Computed values

Q: What does DFT-PBEsol give for Ba2CuPd3Zn4 (C222) (+2% uniaxial deformation along [100])?
A: The volume is 20.2 Å³ per atom.

Task: estimate the PET-OMat-S+D3(BJ) (machine-learned potential) result for AgF2H (R-3m) (ε_biax = +2% in the (0001) plane).
Answer: volume 14.6 Å³ per atom

Q: What does DFT-PBEsol give for SrWF6 (Fm-3m) (initial space group I4/m)?
A: The volume is 20.7 Å³ per atom.

Q: What does DFT-PBEsol give for BeTl2GeTe4 (Fmm2)?
A: The volume is 28.0 Å³ per atom.

Task: estimate the DFT-r2SCAN result for Y2Zn2Cu (C2/m).
Answer: volume 20.5 Å³ per atom

Q: What does DFT-PBEsol give for Hf3TiCr2Si4 (Amm2) (+2% uniaxial deformation along [100])?
A: The volume is 15.3 Å³ per atom.

Q: What does MACE-MPA-0 (machine-learned potential) give for BaSrCrSnO6 (F-43m) (ε_biax = -1.5% in the (001) plane)?
A: The volume is 13.1 Å³ per atom.

Task: estimate the DFT-PBEsol result for RuO3 (R-3c).
Answer: volume 10.9 Å³ per atom

Task: estimate the DFT-r2SCAN result for SrZn2Te3 (P-3m1).
Answer: volume 27.9 Å³ per atom

Q: What does AM05 give for Zr4NiIn (P4/mcc) (at 6 GPa)?
A: The volume is 19.2 Å³ per atom.

Task: estimate the PET-MAD-S 1.6 (machine-learned potential) result for LiYTi2O6 (R3).
Answer: volume 10.9 Å³ per atom

Q: What does PET-MAD-S 1.6 (machine-learned potential) give for HfTaNbWSi2 (Amm2)?
A: The volume is 16.1 Å³ per atom.

Task: estimate the PET-OMat-S (machine-learned potential) result for CaCu4In (F-43m) (+3% biaxial strain in the (110) plane).
Answer: volume 16.5 Å³ per atom

Q: What does OFR2 give for Mo3Cr2 (P4/mmm)?
A: The volume is 13.8 Å³ per atom.

Q: What does DFT-PBEsol give for Nb3NiO8 (Cm)?
A: The volume is 12.9 Å³ per atom.

Task: estimate the DFT-r2SCAN result for Nb6MoMn (Cmmm).
Answer: volume 16.7 Å³ per atom

Task: estimate the PET-OMat-S (machine-learned potential) result for PdAuSb4 (P4/mmm).
Answer: volume 25.6 Å³ per atom

Task: estimate the DFT-PBEsol result for Ba2BiNbO6 (C2/m).
Answer: volume 15.5 Å³ per atom

Q: What does MS2 give for YScRh2Te2 (P-4m2)?
A: The volume is 21.4 Å³ per atom.

Q: What does DFT (LDA) give for Mg2Sc2Cu (I4/mmm)?
A: The volume is 19.2 Å³ per atom.

Task: estimate the PET-OMat-S (machine-learned potential) result for Nb8Re (I4/mmm) (at 4 GPa).
Answer: volume 17.5 Å³ per atom

Task: estimate the vdW-DF3-opt1 result for SrCuSi (P63/mmc).
Answer: volume 22.1 Å³ per atom

Q: What does MACE-MPA-0 (machine-learned potential) give for TiPdSi2 (P4/mmm) (ε_biax = +1% in the (001) plane)?
A: The volume is 14.1 Å³ per atom.

Task: estimate the DFT-r2SCAN result for Hg3SSe2 (P3m1) (+2% uniaxial deformation along [0001]).
Answer: volume 28.7 Å³ per atom

Experimentally, InS (Pnnm) has a volume of 23.29 Å³/atom (diffraction).
Task: estimate the DFT-PBEsol result for InS (P41212).
Answer: volume 32.4 Å³ per atom

Q: What does SevenNet-0 (machine-learned potential) give for MgHg4S2Se3 (R3m) (-2.25% biaxial strain in the (0001) plane)?
A: The volume is 27.8 Å³ per atom.

Task: estimate the r2SCAN+D3(BJ) result for In5Ga3Te4Se4 (P3m1) (ε_biax = -1.5% in the (0001) plane).
Answer: volume 30.0 Å³ per atom

In experiments on Mg2PN3 (Cmc21), the volume is 10.87 Å³/atom (diffraction).
Q: What does PBE0 give for wurtzite-derived Mg2PN3?
A: The volume is 10.7 Å³ per atom.

Task: estimate the HSE06+D3(BJ) result for C10Br8N2 (P21/c) (at 3 GPa).
Answer: volume 17.4 Å³ per atom

Q: What does rMS-RPBEl give for Mn7Ru (Im-3m) (remark: doubtful: the cell isn't fully relaxed)?
A: The volume is 11.5 Å³ per atom.

Q: What does DFT-r2SCAN give for PtGe7SeTe7 (Cm)?
A: The volume is 26.0 Å³ per atom.

Task: estimate the PET-MAD-S 1.6 (machine-learned potential) result for HfWZr2C4 (R-3m).
Answer: volume 12.1 Å³ per atom